Calculated properties

[GGA-PBEsol] YPdAs in P63mc, (11-20) surface, 6.4 Å film: work function = 3.94 eV
[EAM (force field)] CoNi4Al3 in Cmmm (remark: doubtful: it relaxed to a cell whose proportions differ from the given one's by over 8%): mean atomic volume = 11.6 Å3/atom
[DFT-LDA] manganese phosphorus trisulfide in No. 12: maximum site-projected spin moment = 4.084 μB [lab value: ordered moment = 4.43 μB (for Mn, by neutron diffraction)]
[AM05] CaZn in No. 194, Mg at the Zn position (site 2 of 2), substituted fraction x = 1/16: density of states within about 0.4 eV of the Fermi energy = 0.785 states/eV per atom
[r2SCAN meta-GGA] ordered CuGaSe1.5Te0.5 in No. 5: E_form = -0.50 eV per atom
[mBEEF] Ti2InN in R-3m, Ga substituting for In, 1 in 7: density of states within about 0.4 eV of the Fermi energy = 0.531 states/eV per atom
[HSE06 hybrid DFT] ordered TlO3Br0.5Cl0.5 in No. 160: calculated band-gap energy = 5.47 eV
[HSEsol] SrGeF, slab cut parallel to the (11-20) plane, ~8 Å thick, indexed on the ordered crystal's axes, outermost Ge replaced by Sn: ionization energy = 3.78 eV
[PBEsol+DMFT] InMnI3 in C2/m, (001) surface, 10.6 Å film (remark: not the ground state): largest screened d-shell local moment in the paramagnetic phase = 4.837 μB, largest instantaneous d-shell magnetic moment = 4.854 μB
[r2SCAN meta-GGA] Ba2InPbP (010) surface in No. 11, 7.1-Å-thick slab: E_surf = 0.65 J m⁻²
[GGA-PBEsol] Na3NbSe4 (001) surface in No. 217, 7.4-Å-thick slab: EA = 4.43 eV
[N12] nickel sulfate in No. 63 (remark: not the ground state): calculated largest E_g near the Fermi energy = 0.652 eV, calculated gap between the highest occupied and lowest unoccupied levels = 0.652 eV
[PBEsol+DMFT] Ti5S4 in I4/m, (110) surface, 13.2 Å film: largest screened d-shell local moment in the paramagnetic phase = 0.266 μB, largest instantaneous d-shell magnetic moment = 1.656 μB, quasiparticle mass renormalization = 1.252
[GGA-PBEsol] ordered W0.5Mo0.5STe, Cl at the S position (next to 1 Mo and 2 W) in a sheet, substituted fraction x = 1/12 (remark: doubtful): ΔE_sub = 1.09 eV
[HSEsol] MgZnSe2 in P3m1, Sb substituting for Se (site 6 of 6), 5.56% Sb: calculated largest E_g near the Fermi energy = 1.198 eV, calculated gap between the highest occupied and lowest unoccupied levels = 0.000 eV, total magnetization of the cell = 1 μB, maximum site-projected spin moment = 0.315 μB
[AK13] ordered Mg0.25Zn0.75O in No. 11, N at the O position (next to 3 Mg and 3 Zn), substituted fraction x = 1/16: calculated largest E_g near the Fermi energy = 1.944 eV, calculated gap between the highest occupied and lowest unoccupied levels = 0.000 eV [lab value: Mg0.25Zn0.75O (alloy, wurtzite, P63mc): band gap = 3.8 eV (film, 300 K, optical absorption)]